Simulation summary

We ran rigid-ion Morse (force field) on tetragonal TiZrCaSrO$_{6}$ (I-4) and found that its atomic volume is 12.7 Å3/atom.

When CdCN2 (R-3m) is calculated with MACE-MPA-0 (machine-learned potential), the atomic volume is 13.8 Å3/atom. Measurements on it find a volume of 13.10 Å³/atom (diffraction).

We ran PET-OMat-S (machine-learned potential) on alpha-V$_{2}$Pb$_{3}$O$_{8}$ and found that its atomic volume is 16.3 Å3/atom. As measured, V2Pb3O8 (R-3m) has a volume of 16.27 Å³/atom (diffraction).

We ran DFT-PBE on monoclinic GeSiO$_{4}$ (Cc) (-0.8% biaxial strain in the (001) plane) and found that its atomic volume is 15.9 Å3/atom.

When Li2CuTeS3I (Cm) is calculated with PET-OMat-S (machine-learned potential), the atomic volume is 24.1 Å3/atom.

We ran rigid-ion Morse (force field) on cubic perovskite SnBaO$_{3}$ (started as P4mm) and found that its atomic volume is 14.0 Å3/atom. In the lab, it shows a volume of 13.87 Å³/atom (diffraction).

When Ti5SnAs6 (C2/m) is calculated with DFT-r2SCAN, the atomic volume is 18.5 Å3/atom.

When L10 ZnPt (P4/mmm) is calculated with DFT-PBE, the atomic volume is 14.6 Å3/atom. In experiments on it, the volume is 14.40 Å³/atom (diffraction).